Simulation summary

GGA-PBE run on NbW3 (Fm-3m) finished: volume = 17 Å³/atom
PET-OMAD-S (machine-learned potential) run on In3As2Sb (I-4m2) finished: volume = 30 Å³/atom
GGA-PBEsol run on AlGa2In3P6 (C2) finished: volume = 23 Å³/atom
MACE-MPA-0 (machine-learned potential) run on ordered Mg0.5Zn0.5SnO3 (R3) finished: volume = 12 Å³/atom
PET-OMat-S (machine-learned potential) run on ordered PbSnSTe0.5Se0.5 (Pm) finished: volume = 29 Å³/atom
PET-OMAD-S (machine-learned potential) run on Mo5W2 (C2/m) finished: volume = 15 Å³/atom
DFT-LDA run on HfGeO4 (P2_1/m) finished: volume = 11 Å³/atom; vs measured: HfGeO4 (I41/a): volume 10.34 Å³/atom (diffraction)
PET-OMat-S (machine-learned potential) run on CoRh (P-6m2) finished: volume = 13 Å³/atom
GGA-PBEsol run on AlIn2NP2 (P3m1) finished: volume = 20 Å³/atom
MACE-MPA-0 (machine-learned potential) run on Mo2AsP (Pmn21) finished: volume = 15 Å³/atom
GGA-PBEsol run on Tl3AsSe2S (Cm) finished: volume = 27 Å³/atom
GGA-PBE run on Pb4SnSe3Te2 (R3m) finished: volume = 32 Å³/atom
GGA-PBEsol run on CuSr2O4 (I4/mmm) finished: volume = 13 Å³/atom
GGA-PBEsol run on PbSi4C5 (R3m) finished: volume = 12 Å³/atom
GGA-PBEsol run on AlGaIn4N6 (Cm) finished: volume = 14 Å³/atom
PET-MAD-S 1.6 (machine-learned potential) run on NbAs2 (C2/m) finished: volume = 18 Å³/atom; vs measured: volume 18.01 Å³/atom (295 K, diffraction)